First-principles data

1. MoAg in Cmmm, No. 65, under uniaxial strain of -2.4% in the [100] direction: DFT-PBEsol lattice constant a 3.329 Å, unit cell dimension b 4.068 Å, cell length c 4.653 Å, density 10.74 g/cm3, mean nearest-neighbor separation 2.628 Å, shortest Ag–X distance (X in the first shell) 2.628 Å
2. η′-Cu6Sn5, +1% (001) biaxial strain: DFT-PBEsol lattice constant a 11.00 Å, unit cell dimension b 7.333 Å, cell length c 9.708 Å, density 8.368 g/cm3, mean nearest-neighbor separation 2.591 Å, shortest Sn–X distance (X in the first shell) 2.632 Å; vs measured: Cu6Sn5 (C2/c): a = 11.022, b = 7.282, c = 9.827 Å (on the paper's own axes); unstrained Cu6Sn5 (NiAs type, P63/mmc): density 8.28 g/cm³
3. VW2Ge3Si3 in I4mm: DFT-r2SCAN lattice constant a 3.243 Å, cell length c 23.96 Å, density 9.501 g/cm3, mean nearest-neighbor separation 2.591 Å
4. LiBiCr4O8 in I-4m2, No. 119: DFT-PBEsol lattice constant a 6.093 Å, cell length c 8.350 Å, density 5.913 g/cm3, mean nearest-neighbor separation 2.007 Å, shortest Bi–X distance (X in the first shell) 2.165 Å, distance from Bi to its farthest first-shell neighbor 2.165 Å
5. ZrMoN2 in P-3m1, No. 164, -4.5% (0001) biaxial strain: DFT-PBE lattice constant a 2.837 Å, cell length c 5.979 Å, density 8.575 g/cm3, mean nearest-neighbor separation 2.186 Å, shortest Zr–X distance (X in the first shell) 2.283 Å, distance from Zr to its farthest first-shell neighbor 2.283 Å
6. Hf3ZrO8 in P-42m: DFT-r2SCAN lattice constant a 5.067 Å, cell length c 5.210 Å, density 9.369 g/cm3, mean nearest-neighbor separation 2.059 Å, shortest Zr–X distance (X in the first shell) 2.076 Å, distance from Zr to its farthest first-shell neighbor 2.076 Å
7. FeO in I-4m2, at 3 GPa: DFT (LDA) (remark: doubtful) lattice constant a 3.079 Å, cell length c 4.195 Å, density 6.000 g/cm3, mean nearest-neighbor separation 1.863 Å, shortest Fe–X distance (X in the first shell) 1.863 Å, distance from Fe to its farthest first-shell neighbor 1.863 Å; vs measured: FeO (wüstite, Fm-3m) at ambient pressure: density 5.745 g/cm³ (actual composition about Fe0.95O)
8. Sn2MnO4 in Fd-3m: PBE+U lattice constant a 9.422 Å
9. HfTi2NiSi4 in Pm, No. 6: DFT-r2SCAN lattice constant a 4.915 Å, unit cell dimension b 3.694 Å, cell length c 6.789 Å, density 6.086 g/cm3, mean nearest-neighbor separation 2.412 Å, β angle of the conventional unit cell 99.71 deg
10. Ca4ZnO5 in I4/mmm, No. 139: DFT-PBE lattice constant a 3.384 Å, cell length c 23.49 Å, density 3.774 g/cm3, mean nearest-neighbor separation 2.274 Å, shortest O–X distance (X in the first shell) 2.182 Å, distance from O to its farthest first-shell neighbor 2.473 Å
11. B3N2P in Imm2, No. 44: DFT-PBE lattice constant a 2.792 Å, unit cell dimension b 8.440 Å, cell length c 3.961 Å, density 3.253 g/cm3, mean nearest-neighbor separation 1.648 Å, shortest B–X distance (X in the first shell) 1.601 Å
12. Hf4CN2 in I-4m2, No. 119: DFT-PBE lattice constant a 4.568 Å, cell length c 9.209 Å, density 13.03 g/cm3, mean nearest-neighbor separation 2.247 Å, shortest C–X distance (X in the first shell) 2.286 Å, distance from C to its farthest first-shell neighbor 2.298 Å
13. ScTaSbP in P-6m2, No. 187, under uniaxial strain of -2.4% in the [1-100] direction: DFT-PBEsol lattice constant a 3.604 Å, cell length c 13.36 Å, density 8.238 g/cm3, mean nearest-neighbor separation 2.580 Å, shortest Ta–X distance (X in the first shell) 2.459 Å, distance from Ta to its farthest first-shell neighbor 2.474 Å
14. Eu2Bi2O5 in P2_1/c, No. 14: PBE+U lattice constant a 7.309 Å, unit cell dimension b 7.049 Å, cell length c 6.399 Å, β angle of the conventional unit cell 103.6 deg
15. WTi3Si2Ge2 in Pmm2, No. 25: DFT-r2SCAN lattice constant a 3.042 Å, unit cell dimension b 8.176 Å, cell length c 4.937 Å, density 7.152 g/cm3, mean nearest-neighbor separation 2.635 Å
16. W2MoO9 in P4/mmm, No. 123: DFT-PBE lattice constant a 3.830 Å, cell length c 11.49 Å, density 5.989 g/cm3, mean nearest-neighbor separation 1.914 Å, shortest W–X distance (X in the first shell) 1.915 Å, distance from W to its farthest first-shell neighbor 1.919 Å